First-principles data

HSE03+SOC run on HfMo2Se8 (space group P-3m1) (remark: doubtful) finished: average electron effective mass = 0.70 mₑ
PET-OMat-S (machine-learned potential) run on Al4Co (space group Cmmm, no. 65) finished: volume per atom = 15 Å³/atom
r²SCAN run on K6Na6BiP3 (space group Cm) finished: formation energy per atom = -0.4 eV per atom
HSE06@PBE run on calcite-type InBO3, +2% uniaxial strain along [1-100] finished: calculated minimum direct energy gap = 5.000 eV
r²SCAN run on MgMn4Se2Te3 (space group I-4m2), no spin (remark: doubtful: two programs disagree under PBEsol) finished: ΔE vs. FM start = 2646 meV per Mn atom
GGA-PBEsol run on Ta4Ga3Al (space group Pmm2) finished: formation energy per atom = -0.2 eV per atom
r²SCAN run on Ba5Ga6 (space group P-6m2, no. 187), on the lattice of Ba5Al6 finished: mean distance to the closest neighbouring atom = 3.156 Å, average distance from the Ga site to the atoms in its nearest-neighbour shell = 3.196 Å
r²SCAN run on YNi2B2 (space group Fddd), +1% uniaxial strain along [001] finished: maximum distance from Y to its first-shell neighbors = 3.564 Å, average transverse strain = -0.416 %
HSE run on Ni3AgSn2Sb (space group Cm, no. 8), -1.5% biaxial strain in the (100) plane finished: average DOS within approximately ±0.2 eV of the Fermi level = 0.320 states/eV per atom, E_strain = 4.116 meV/atom, avg. in-plane stress (+ = tension) = -2.322 GPa
PET-OMAD-S (machine-learned potential) run on Ni2B (space group Immm, no. 71), at 4 GPa finished: volume per atom = 9 Å³/atom [observed: Ni2B (I4/mcm) at ambient pressure: volume = 8.82 Å³/atom (diffraction)]
MS1 run on Co2IrNi2Al5 (space group Amm2, no. 38) (remark: doubtful: it includes the strain energy of another functional's geometry) finished: formation energy per atom = -0.7 eV per atom
MS-B86bl run on NbRu5Al4 (space group P4/mmm), at 1.5 GPa finished: volume per atom = 14 Å³/atom
GGA-PBEsol run on Ca4As2HBr (space group R3m), R3m order with 20% unlike pairs finished: ΔE relative to the R-3m ordered structure (40% unlike pairs) = 120.0 meV/atom
GGA-PBEsol run on Ba2AgCd4Al3 (space group P-4m2, no. 115) finished: volume per atom = 25 Å³/atom
GGA-PBEsol run on BaSr2Ti3O9 (space group P-3m1), +0.8% uniaxial strain along [11-20] finished: volume per atom = 12 Å³/atom
r²SCAN run on In5GaP4Sb2 (space group Pmm2, no. 25), +0.8% biaxial strain in the (010) plane finished: volume per atom = 28 Å³/atom